Compound & Space group & System & Functional & Volume [Å³/atom] & measured \\
\hline
In4AsPBi2 & I-4 & +1.5% biaxial strain in the (001) plane & HSE06 hybrid DFT & 32.6 & - \\
thortveitite-type Lu2Si2O7 & - & -1.5% biaxial strain in the (100) plane & r2SCAN meta-GGA & 12.3 & unstrained Lu2Si2O7 (C2/m): volume 12.51 Å³/atom (293 K, diffraction) \\
rhombohedral SnIn2CaO6 & R3, no. 146 & -0.75% biaxial strain in the (10-10) plane & GGA-PBEsol & 12.9 & - \\
LiSeO3F & C2/m & - & rVV10 & 13.8 & - \\
hexagonal PtRhTa & P63/mmc, no. 194 & - & PET-MAD-S 1.6 (machine-learned potential) & 15.6 & - \\
Al6C3TeS2 & C2 & - & PBE0 & 16.2 & - \\
orthorhombic MoHf2VC4 & Pmmm, no. 47 & - & r2SCAN meta-GGA & 11.1 & - \\
MgZn3O4 & I-42m & - & rigid-ion Morse (force field) & 11.8 & - \\
In2AlBN4 & Amm2 & - & PET-OMAD-S (machine-learned potential) & 11.4 & - \\
B19 PtTi & Pmma, no. 51 & - & HSE12s+SOC & 15.2 & PtTi (Pm-3m): volume 16.26 Å³/atom (diffraction) \\
trigonal Bi2SrO6 & P-31m, no. 162 & at 3 GPa & r2SCAN meta-GGA & 15.4 & Bi2SrO6 (P-31m) at ambient pressure: volume 15.77 Å³/atom (diffraction) \\
rhombohedral IrHf3Zr2 & R-3m, no. 166 & - & r2SCAN meta-GGA & 21.3 & - \\
orthorhombic GaZnYLa & Imm2, no. 44 & - & MACE-MPA-0 (machine-learned potential) & 24.9 & - \\
rhombohedral Pb5Hg2S4Se3 & R3m, no. 160 & - & r2SCAN meta-GGA & 26.2 & - \\
trigonal Sn3TiS6Te2 & P3m1, no. 156 & -4.5% uniaxial strain along [11-20] & r2SCAN+D3(BJ) & 23.7 & - \\
tetragonal CuAgCaSi2 & I-4m2, no. 119 & - & DFT-LDA & 16.8 & - \\
tetragonal ZnNiSr2N & P4/mmm, no. 123 & - & PET-OMat-S (machine-learned potential) & 21.4 & - \\
TiHfSb & I4mm & - & r2SCAN meta-GGA & 20.0 & - \\
tetragonal Ga2Cu2Ba & I4/mmm, no. 139 & - & vdW-DF-cx & 20.1 & - \\
tetragonal ZnNb2Zr2 & I4/mmm, no. 139 & - & GGA-PBEsol & 18.6 & - \\
tetragonal Pt4Ta & I4/m, no. 87 & - & MS0 & 15.1 & - \\
Ti3Ni2Ag3 & P-62m & - & HSE06 hybrid DFT & 15.3 & - \\
monoclinic Zn2Si2PSb3 & C2, no. 5 & - & GGA-PBEsol & 24.7 & - \\
trigonal ZnHgMg4Te6 & P3m1, no. 156 & - & B3LYP & 34.5 & - \\